DFT results

| Compound | Symmetry | Case | Method | Remark | Result | measured |
|---|---|---|---|---|---|---|
| orthorhombic GeS | Imma, No. 74 | P = 3 GPa | vdW-DF-cx | - | V/N 24.2 A^3/atom | GeS (Pnma) at ambient pressure: volume = 20.48 Å³/atom (diffraction) |
| monoclinic InGaAlSb3 | Cm, No. 8 | ε_[001] = +1.5%, uniaxial | DFT (PBEsol) | - | lowest Γ-point phonon frequency excluding acoustic modes (imaginary reported as negative) 44.59 1/cm | - |
| rhombohedral Zn3InAlSe6 | R3, No. 146 | biaxial ε∥ = -1.5%, (0001) plane | DFT (PBEsol) | - | strong optical absorption onset E_onset at 10 μm⁻¹ 2.805 eV; R at 589 nm 26.63 %; real part of the complex refractive index at 589 nm 3.122; 589 nm extinction coefficient 0.170; real part of the complex refractive index at 193 nm 1.980; 193 nm extinction coefficient 2.345 | - |
| rhombohedral Cu3Tl2SeS | R3m, No. 160 | - | DFT (r2SCAN) | without LO-TO splitting | highest phonon wavenumber at q = 0 (without LO–TO splitting) 363 1/cm | - |
| hexagonal CoB | P-6m2, No. 187 | fixed RuB cell | DFT (PBEsol) | - | magnetization M 0.17 μB per atom | - |
| triclinic C6H8O4 | P1, No. 1 | +3.6% biaxial (010) strain at constant perpendicular cell length | rVV10 | doubtful | hole effective mass mh* harmonically averaged over directions 5.080 m_e | - |
| NbFeIrNi | Pmmm | -1.5% biaxial strain in the (001) plane | TPSS | - | magnetization M 0.40 μB per atom | - |
| triclinic C9H5N | P-1, No. 2 | P = 1.5 GPa | HSE06+D3(BJ) | - | V/N 9.8 A^3/atom | C9H5N (P-1) at ambient pressure: volume = 11.28 Å³/atom (120 K, diffraction) |
| monoclinic SnSe2 | P2_1/c, No. 14 | - | r2SCAN+D3(BJ) | - | V/N 31.9 A^3/atom | SnSe2 (P-3m1): volume = 25.74 Å³/atom (diffraction) |
| orthorhombic CoRu2 | Cmcm, No. 63 | fixed CoNi2 cell | DFT (PBEsol) | - | Debye temperature (elastic) 712.0 K | - |
| tetragonal Hf5As4 | I4/m, No. 87 | - | DFT (PBEsol) | - | density of states N(E) averaged over approximately EF ± 0.2 eV 0.524 states/eV per atom | - |
| monoclinic C20H18 | C2, No. 5 | biaxial ε∥ = +2.4%, (001) plane | HLE16 | - | electron effective mass 4.52 m_e | - |
| cubic Cu3P | Pm-3m, No. 221 | - | hybrid DFT (HSE06) | - | a-axis length 4.406 Å; volumetric mass density 4.304 g/cm³; average nearest-neighbor distance 2.203 Å | Cu3P (P63cm): density = 7.147 g/cm³ |
| LaPdPb2 | Cmcm | - | DFT (r2SCAN) | - | V/N 27.5 A^3/atom | - |
| tetragonal AlGaS2Te | P4_3, No. 78 | - | PET-MAD-S 1.6 (machine-learned potential) | - | V/N 25.8 A^3/atom | - |
| tetragonal Ti4CrN4 | I4/m, No. 87 | biaxial ε∥ = +1.2%, (001) plane | CHGNet 0.3.0 (machine-learned potential) | - | strain energy per atom 2.730 meV atom⁻¹; ⟨σ∥⟩ (tension positive) 3.084 GPa | - |
| Li3PSe4 | Pmn21 | -2.4% biaxial strain in the (010) plane, other dimensions held | HISS | doubtful | hole effective mass mh* harmonically averaged over directions 1.137 m_e | - |
| stannite Cu2ZnGeSe4 | - | ε_[110] = +3%, uniaxial | DFT (PBEsol) | - | V/N 21.6 A^3/atom | unstrained Cu2ZnGeSe4 (I-42m): volume = 21.73 Å³/atom (diffraction) |
| hexagonal ScCo3B2 | P6/mmm, No. 191 | +0.75% shear deformation between [11-20] and [0001] | DFT-LDA | - | density of states N(E) averaged over approximately EF ± 0.2 eV 0.505 states/eV per atom; strain energy per atom 0.280 meV atom⁻¹; tangential stress 1.240 GPa | - |
| Ti5Ir | Cmmm | - | DFT-LDA | - | density of states N(E) averaged over approximately EF ± 0.2 eV 1.725 states/eV per atom | - |
| orthorhombic Zr5In3 | Cmmm, No. 65 | - | DFT (r2SCAN) | - | V/N 22.3 A^3/atom | - |
| tetragonal Ge2SSe | P4/mmm, No. 123 | - | DFT (r2SCAN) | - | V/N 20.9 A^3/atom | - |
| monoclinic C2H6Zn | P2_1/c, No. 14 | - | GLLB-SC | doubtful | hole effective mass mh* harmonically averaged over directions 2.301 m_e | - |
| NiPtO4 | P-3m1 | -3% uniaxial strain along [0001] | hybrid DFT (HSE06) | - | electron effective mass 1.09 m_e | - |